Calculated properties

r2SCAN+rVV10 gives Pd2TiTe2 in I-42d a Fröhlich polaron coupling constant α_e of conduction-band electrons of 0.10, a binding energy of the large electron polaron of 2.8 meV, a large-polaron mass m_pol (electrons) of 0.607 mₑ, a hole Fröhlich coupling constant α of 0.12, a Fröhlich polaron binding energy for holes of 3.4 meV and a phonon-renormalized hole mass (Fröhlich polaron) of 1.036 mₑ. DFT-r2SCAN gives Ni₅Be₂H₂ in I4/mmm a volume of 7.8 Å3/atom. DFT-r2SCAN gives Zr₃P₂Te in P6₃/mmc an integrated solar absorptance A_sol of an optically flat surface of 37 %, a localised surface plasmon Q factor (−ε_1/ε_2) for 633 nm light of 0.89, a reflectance at 633 nm of 67 %, a polarised reflectance contrast ΔR at 633 nm of 4 points and a ratio of the second-largest to the largest principal plasma energy of 0.78. r2SCAN+rVV10 predicts that BaCdSe2 in P3m1 has a CBM effective mass of 0.20 mₑ. r2SCAN+rVV10 predicts that RaAsS₃ in C2/m has a volume of 27.9 Å3/atom. DFT-r2SCAN predicts that thallium(I) borohydride (TlBH₄) in Pnma has a volume of 12.9 Å3/atom. DFT-r2SCAN predicts that As₂P₂S₄ in C2/c has a volume of 26.4 Å3/atom. DFT-r2SCAN predicts that RhBe₅ in F4̄3m has a calculated density of 4.70 g/cc, an E_hull (compound itself excluded from the hull) of -44 meV atom⁻¹ and a N(E_F) of 0.26 per eV per atom. DFT-PBEsol predicts that PtGa in Pnma has a resistivity ρ at 300 K of 11.9 uOhm cm. PBEsol, with the gap widened to HSE06's predicts that KLiSe in P4/nmm (carriers: electrons) has an ion-clamped dielectric constant (E_g increased to the HSE06 value) of 3.7 and a static permittivity ε_s (HSE06-corrected band gap) of 8.0. DFT-r2SCAN gives Zn₃SeS₂ in Pmn2₁ a separation ΔE between the top valence band and the next lower band at the hole band edge of 0.49 eV. DFT-r2SCAN predicts that Be(OH)F in Pmn2₁ has a computed band gap E_g of 7.08 eV. r2SCAN+rVV10 gives RaCdBiP in P4/nmm a bandwidth of hyperbolic dispersion of 1.22 eV, a chroma C* of 8, a CIELAB L* of 60, a CIELAB red–green component of 2, a b* component in CIE L*a*b* color space of -8 and a minimum principal-axis plasma energy ħω_p,min of 0.77 eV. DFT-r2SCAN gives La4Y2O6Te3 in I4/mmm an E_f of -3.27 eV per atom. r2SCAN+rVV10 predicts that CsPb₂ClF₄ in P4mm (remark: without LO-TO splitting) has a top zone-centre optical mode of 340 cm-1. DFT-r2SCAN gives Na₃Li₂IO₆ in C2/m a net magnetization of 0.00 Bohr magnetons per atom. G0W0 with spin-orbit coupling predicts that BiSbO₃ in Cc has a computed band gap E_g of 3.65 eV. DFT-r2SCAN gives CaAgVO4 in Cmcm a volume of 13.9 Å3/atom. In the lab, CaAgVO4 (Pnma) shows a volume of 13.83 Å³/atom (diffraction). DFT-r2SCAN predicts that antimony trioxide (Sb₂O₃) in Fd3̄m has a volume of 18.0 Å3/atom. Experiment gives Sb2O3 (Fd-3m) a volume of 17.34 Å³/atom (diffraction). G0W0 with spin-orbit coupling predicts that NaLi₃Zn₂I₈ in R3̄m has a computed band gap E_g of 3.95 eV. DFT-r2SCAN gives Mg₂AuAl₃ in P6₃/mmc a bandwidth of hyperbolic dispersion of 0.00 eV, a chroma C* of 1, a CIELAB L* of 89, a CIELAB red–green component of 0.00, a b* component in CIE L*a*b* color space of 1 and a minimum principal-axis plasma energy ħω_p,min of 3.77 eV. r2SCAN+rVV10 predicts that Na₈Ni₃Ga₄ in P4/nmm has a calculated density of 2.75 g/cc, an E_hull (compound itself excluded from the hull) of 77 meV atom⁻¹ and a N(E_F) of 0.43 per eV per atom. r2SCAN+rVV10 predicts that LiCaBiTe in P4/nmm has a net magnetization of 0.00 Bohr magnetons per atom. the Bethe-Salpeter equation (on r2SCAN's bands, from G0W0's gap) gives SrHCl in P4/nmm a computed lowest dipole-allowed excitonic transition energy (using the G_0W_0 gap) of 5.95 eV. DFT-r2SCAN predicts that ScNiZnAl in F4̄3m has a computed band gap E_g of 0.00 eV. DFT-HSE06 gives BeIn2O4 in I4/mmm a computed band gap E_g of 1.15 eV. optB86b-vdW predicts that InAlP₂Se₈ in P222 has an E_f of -0.23 eV per atom. r2SCAN+rVV10 gives trisodium phosphate (Na₃PO₄) in Pmn2₁ a net magnetization of 0.00 Bohr magnetons per atom. DFT-r2SCAN predicts that Ce₂Rh₃Ga in R3̄m has a volume of 18.1 Å3/atom. DFT (LDA) predicts that LiHCl₂ in Pmn2₁ has a 1/α at 30.4 nm (TDDFT) of 346.2 nm, a 1/α at 58.4 nm (TDDFT) of 12.0 nm, a reflectance at a wavelength of 30.4 nm from time-dependent density functional theory of 0.28 %, a reflectance at a wavelength of 58.4 nm from time-dependent density functional theory of 8.8 % and an α⁻¹(30.4 nm)/α⁻¹(58.4 nm) of 29.0. DFT-r2SCAN gives InSn₂Br₄Cl in I4/mcm a highest hole effective mass in any crystal direction of 1.16 mₑ, a hole density-of-states effective mass of 2.95 mₑ, a separation ΔE between the top valence band and the next lower band at the hole band edge of 0.24 eV, a minimum splitting between the top two valence bands near the VBM of 0.07 eV, a heavier-to-lighter carrier mean effective mass ratio of 1.39 and a larger of the average electron and hole effective masses of 1.09 mₑ. DFT-r2SCAN predicts that NbBO₄ in I4₁/a (temperature: 300, grain: 20) has a phonon thermal conductivity κ_ph in the direction where it is highest, from the Boltzmann equation with r2SCAN at 300 K of 24.19 W/mK, a r2SCAN-BTE orientationally averaged lattice thermal conductivity at 300 K in the isotopically pure limit of 19.72 W/mK, a relative weight of four-phonon processes in the scattering of heat-conducting phonons at 300 K (r2SCAN Boltzmann transport) of 2 % and a mean free path above which phonons carry half of the heat at 300 K (Boltzmann transport, r²SCAN) of 44.1 nm.